First-principles data

Compound; Space group; System; Functional; Remark; Result; experiment
La₄Ti₃O₁₂; R3̄; Ag replacing Ti (site 2 of 2), substituted fraction x = 1/6; r²SCAN; doubtful; calculated widest gap near the Fermi level 1.639 eV; undoped La4Ti3O12 (R-3): band gap = 3.95 eV (powder, diffuse reflectance onset)
InGaAlP3; Cc; neutral Al vacancy, 36-atom cell; HSE06; -; "calculated widest gap near the Fermi level 0.505 eV; calculated gap between filled and empty levels 0.165 eV; net spin moment of the cell 1 μB; largest spin moment on one atom 0.379 μB"; -
monoclinic Ba₂BiTaO₆; -; Sr replacing Ba, substituted fraction x = 1/8; DD-r²SCANH+SOC; -; "calculated widest gap near the Fermi level 3.759 eV; calculated gap between filled and empty levels 3.759 eV"; Ba2BiTaO6 (R-3): band gap = 3.2 eV (film, 40 nm, optical absorption)
Al₇P₄As₃; R3; -; HSE06; -; "calculated widest gap near the Fermi level 2.196 eV; calculated gap between filled and empty levels 2.196 eV"; -
stannite Cu₂HgGeS₄; I4̄2m; Cd replacing Cu, substituted fraction x = 1/8; HSE06; -; "calculated widest gap near the Fermi level 0.865 eV; calculated gap between filled and empty levels 0.000 eV"; undoped Cu2HgGeS4 (high-temperature orthorhombic, Pmn21): band gap = 1.6 eV
GeSi₅; Pm; As replacing Ge, substituted fraction x = 1/8; r²SCAN+rVV10+SOC; -; "calculated widest gap near the Fermi level 0.476 eV; calculated gap between filled and empty levels 0.000 eV"; -
NbSeO₅; P1; neutral Ar interstitial, 28-atom host supercell; HSE06; -; "calculated widest gap near the Fermi level 3.899 eV; calculated gap between filled and empty levels 3.899 eV"; -
theta-Al₂O₃; C2/m; -; HSE06; -; "calculated widest gap near the Fermi level 6.594 eV; calculated gap between filled and empty levels 6.594 eV"; band gap = 7.4 eV (θ)
ordered Hf₀.₂₅Ti₀.₇₅O₂; Immm; N replacing O (site 2 of 3), substituted fraction x = 1/32; CAM-B3LYP; -; "calculated widest gap near the Fermi level 6.101 eV; calculated gap between filled and empty levels 6.101 eV; net spin moment of the cell 1 μB; largest spin moment on one atom 0.729 μB"; -
Li₃RuO₄; P2/c; -; evGW@r²SCAN; -; "calculated widest gap near the Fermi level 3.395 eV; calculated gap between filled and empty levels 3.395 eV"; -
AgAlO2; P63/mmc; Pt substituting for Al, 12.5% Pt; SCAN0; -; "calculated widest gap near the Fermi level 2.628 eV; calculated gap between filled and empty levels 0.000 eV"; undoped AgAlO2 (β, cristobalite type): band gap = 2.95 eV
CdI2-type SiS₂; -; -; HSE06+D3(BJ); -; "calculated widest gap near the Fermi level 2.218 eV; calculated gap between filled and empty levels 2.218 eV"; -
PbTi₂SnO₆; Amm2; Mn replacing Ti, substituted fraction x = 1/8; vdW-DF2; -; "calculated widest gap near the Fermi level 0.888 eV; calculated gap between filled and empty levels 0.888 eV"; -
Sb₂Se₂Te; R3̄m; -; HSE06; -; "calculated widest gap near the Fermi level 0.693 eV; calculated gap between filled and empty levels 0.693 eV"; -
cubic SrTiO3; Pm-3m; C substituting for O, 1 in 24; BEEF-vdW; -; "calculated widest gap near the Fermi level 0.226 eV; calculated gap between filled and empty levels 0.226 eV"; undoped SrTiO3 (Pm-3m): band gap = 3.2 eV (bulk)
BaLa2PdO5; P4/mbm; Se substituting for O (6-fold site), 1 in 20; HSE06; -; "calculated widest gap near the Fermi level 3.648 eV; calculated gap between filled and empty levels 3.648 eV"; -
YSc3In3N7; Cm; neutral In vacancy (site 1 of 3), 42-atom cell; HSE06; -; "calculated widest gap near the Fermi level 1.838 eV; calculated gap between filled and empty levels 0.250 eV; net spin moment of the cell 3 μB; largest spin moment on one atom 0.423 μB"; -
ordered Mg₀.₃₇₅Cd₀.₃₇₅Zn₀.₂₅S; P4̄; neutral vacant Zn site (site 1 of 2), 32-atom host supercell; DD-r²SCANH; doubtful: the cell, or its vacuum, may be too small for this result; "calculated widest gap near the Fermi level 2.190 eV; calculated gap between filled and empty levels 0.960 eV"; -
Sr₂SnO₄; P4₂/ncm; -; GW (G₀W₀@PBEsol); -; "calculated widest gap near the Fermi level 4.639 eV; calculated gap between filled and empty levels 4.639 eV"; Sr2SnO4 (Cmce): optical gap = 4.6 eV (roughly, at an unstated temperature, by optical absorption)
InAl₂BP₄; R3m; Sn replacing Al (site 1 of 2), substituted fraction x = 1/8; r²SCAN+rVV10; -; "calculated widest gap near the Fermi level 0.598 eV; calculated gap between filled and empty levels 0.000 eV"; -
NaBH3; P-1; -; HSE06; -; "calculated widest gap near the Fermi level 5.864 eV; calculated gap between filled and empty levels 5.864 eV"; -
stannite Cu2HgSnSe4; I-42m; Zr substituting for Cu, 25% Zr; r²SCAN; -; "calculated widest gap near the Fermi level 0.530 eV; calculated gap between filled and empty levels 0.000 eV"; undoped Cu2HgSnSe4 (stannite, I-42m): band gap = 0.17 eV (300 K, direct)
In2Ga4PAs5; P3m1; neutral As-on-Ga antisite (site 3 of 4), 36-atom cell; HSE06; doubtful; calculated widest gap near the Fermi level 0.325 eV; -
Al₄CO₄; Cmc2₁; P replacing C, substituted fraction x = 1/6; r²SCAN+rVV10; -; "calculated widest gap near the Fermi level 4.035 eV; calculated gap between filled and empty levels 0.000 eV"; -
MgO; Ibam; F replacing O (site 1 of 3), substituted fraction x = 1/24; GGA-PBEsol; -; "calculated widest gap near the Fermi level 2.925 eV; calculated gap between filled and empty levels 0.000 eV"; undoped MgO (rock-salt, Fm-3m): band gap = 7.8 eV (approximate)
TiI₂O₇; Cmc2₁; -; HSE06; -; "calculated widest gap near the Fermi level 3.945 eV; calculated gap between filled and empty levels 3.945 eV"; -
wurtzite CdS; P63mc; -; DD-RSH-CAM; -; "calculated widest gap near the Fermi level 2.796 eV; calculated gap between filled and empty levels 2.796 eV"; band gap = 2.5 eV (wurtzite, bulk)
Al4GeSiO10; Amm2; neutral O vacancy (site 1 of 6), 48-atom cell; HSE06; -; "calculated widest gap near the Fermi level 4.038 eV; calculated gap between filled and empty levels 4.038 eV"; -
Al8As7Sb; Cm; -; HSE06; -; "calculated widest gap near the Fermi level 1.710 eV; calculated gap between filled and empty levels 1.710 eV"; -
ordered BeSnP₀.₅As₁.₅; C2; Si replacing P, substituted fraction x = 1/6; HSE06; -; "calculated widest gap near the Fermi level 1.232 eV; calculated gap between filled and empty levels 0.000 eV"; -
TiV₂MoO₆; R3; -; HSE06; doubtful; "calculated widest gap near the Fermi level 1.098 eV; calculated gap between filled and empty levels 1.098 eV; largest spin moment on one atom 2.250 μB"; -
3R-AgGaO₂; -; Hg replacing Ag, with 25% mercury; HSE06; -; "calculated widest gap near the Fermi level 0.949 eV; calculated gap between filled and empty levels 0.000 eV"; undoped AgGaO2 (3-layer polytype, R-3m): band gap = 2.5 eV (powder, diffuse reflectance)